DFT results

Compound; Symmetry; Case; Method; Remark; Result; experimental value
Sc5Co4Ga; P4/mmm; +0.8% uniaxial strain along [100]; SevenNet-l3i5 (machine-learned potential); -; "ΔE vs. the undeformed cell 0.311 meV atom⁻¹; stress along the uniaxial loading direction (positive for tension) 0.761 GPa"; -
trigonal W2Ru intermetallic; P-3m1; -; rVV10; doubtful: it includes the strain energy of another functional's geometry; enthalpy of formation 0.24 eV atom⁻¹; -
pyrochlore Gd2Sn2O7; -; -; rigid-ion Morse (force field); -; volume per atom 13.4 Å³/atom; -
rhombohedral Cu6Sn intermetallic; R-3m; using the Cu6Ge cell parameters; r²SCAN; -; "average nearest-neighbor distance 2.396 angstrom; mean bond length between the Sn site and its 8 nearest neighbours 2.536 angstrom"; -
monoclinic C4H6S4; P21/c; -; r²SCAN+D3(BJ); -; volume per atom 12.6 Å³/atom; volume = 13.47 Å³/atom (293 K, diffraction)
tetragonal Zr4PdNi intermetallic; I422; -; GGA-PBEsol; -; bulk modulus 133 GPa; -
hexagonal FeCo3Ni3 intermetallic; P63/m; -; MACE-MPA-0 (machine-learned potential); without LO-TO splitting; highest Γ-point phonon frequency 267 cm^-1; -
trigonal PbMn2F6 (lead manganese fluoride); P-31m; ferromagnetic; LDA+U; -; maximum spin magnetic moment on a single atom 4.533 μ_B; -